r2SCAN+rVV10 gives tetragonal HgTh₆Te₅ [P4/mmm] a volume of 28.3 Å³/atom.

r2SCAN+rVV10 gives the anti-K2NiF4-type Ca₄Bi₂O(001)/tetragonal Ca₄Sb₂O(001) interface a separation work of 1.10 J m⁻², a shortest distance across the interface of 3.19 Å and an interfacial dipole of 0.0930 eV.

DFT-r2SCAN predicts that hexagonal BaC₆ [P6₃/mmc] has a calculated VBM–CBM gap of 0.00 eV. Experiment gives it a band gap of 0 eV (a metal, no gap).

r2SCAN, for its lowest face predicts that MnTi3N4 [Pm-3m] has a surface energy γ of 1.26 J m⁻² and an electron work function of 3.05 eV.

r2SCAN+rVV10 with HSE06 band edges predicts that α-Li₂O(111) on an orthorhombic BaMgF₄(010) substrate has a valence band step from BaMgF₄ to Li₂O of 4.66 eV and a conduction band step from BaMgF₄ to Li₂O of 1.86 eV.

DFT-r2SCAN gives tetragonal ZrAl₂Si [I4̄m2] a B_0 of 117 GPa.

r2SCAN+rVV10 with HSE06 band edges predicts that Pnma GdGaO3(110) on Cmc21 Zn2PN3(100) (remark: 4f levels left out) has a valence band step from Zn₂PN₃ to GdGaO₃ of -2.47 eV and a conduction band step from Zn₂PN₃ to GdGaO₃ of -0.860 eV.

DFT-r2SCAN gives triclinic Li₄TeO₅ [P1̄] a volume of 9.1 Å³/atom. Experiment gives Li4TeO5 (P-1) a volume of 9.12 Å³/atom (diffraction).

r2SCAN+rVV10 gives Pm-3n Nb3Te(110) on Pnma CaTiO3(100) a shortest distance across the interface of 2.01 Å and an interfacial dipole of -0.332 eV.

r2SCAN+rVV10 gives Pm-3m PrCd(100) on Fm-3m SrO(100) a shortest distance across the interface of 2.20 Å and an interfacial dipole of 2.10 eV.

r2SCAN+rVV10 gives Fm-3m LiF(100) on R-3m KPrS2(10-14) a separation work of 0.417 J m⁻², a shortest distance across the interface of 2.52 Å and an interfacial dipole of -0.624 eV.

r2SCAN+rVV10 with HSE06 band edges gives P42/mnm GeO2(110) on P63/mmc AgCoO2(10-10) a valence band step from AgCoO₂ to GeO₂ of -2.41 eV and a conduction band step from AgCoO₂ to GeO₂ of -1.45 eV.